Simulation summary

PtNiFe₆N₂ (I4/mmm); GGA-PBEsol; magnetization M 1.56 Bohr magnetons per atom
Bi₂Cu₄CoPt₅ (Cm); DFT-LDA; magnetization M 0.16 Bohr magnetons per atom
MnCo2PtNi4 (P4/mmm); PBEsol+SOC; magnetization M 1.07 Bohr magnetons per atom
CoAgF₄ (Cmmm); DFT-LDA; magnetization M 0.00 Bohr magnetons per atom
AlPdCr₄S₈ (F4̄3m), up-up-down-down magnetic structure; r2SCAN meta-GGA; magnetization M 0.00 Bohr magnetons per atom
Cu₅Co₆Nb (Cmmm); HSE06 hybrid DFT (remark: doubtful: it relaxed to a cell whose proportions differ from the given one's by over 8%); magnetization M 0.88 Bohr magnetons per atom
L12-ordered Pt₃Co, +2% equibiaxial strain in (110), other strain components zero; mTASK; magnetization M 0.78 Bohr magnetons per atom; vs measured: unstrained Co0.25Pt0.75 (Pm-3m): saturation moment per atom = 0.61 μB
RuMnCl₆ (C2/m), fixed MnRuBr₆ cell; rev-vdW-DF2; magnetization M 0.78 Bohr magnetons per atom
NbNi7 (Fm-3m); PBEsol+SOC (remark: doubtful); magnetization M 0.02 Bohr magnetons per atom
CrMn₈ (I4/mmm); BEEF-vdW; magnetization M 0.64 Bohr magnetons per atom
CoP2O6 (P-31m); optPBE-vdW (remark: not the ground state); magnetization M 0.33 Bohr magnetons per atom
YCo2Sb2 (I4/mmm); GGA-PBEsol; magnetization M 0.29 Bohr magnetons per atom
CrPt5 (P4/mmm); r2SCAN+SOC; magnetization M 0.47 Bohr magnetons per atom
MoCu3Co2 (P-6m2); mBEEF; magnetization M 0.65 Bohr magnetons per atom
Ni2SiO4 (Fd-3m), -1.5% uniaxial strain along [111]; GGA-PBEsol; magnetization M 0.57 Bohr magnetons per atom
ZnFe₆Ge (P4/mmm); r2SCAN meta-GGA; magnetization M 1.84 Bohr magnetons per atom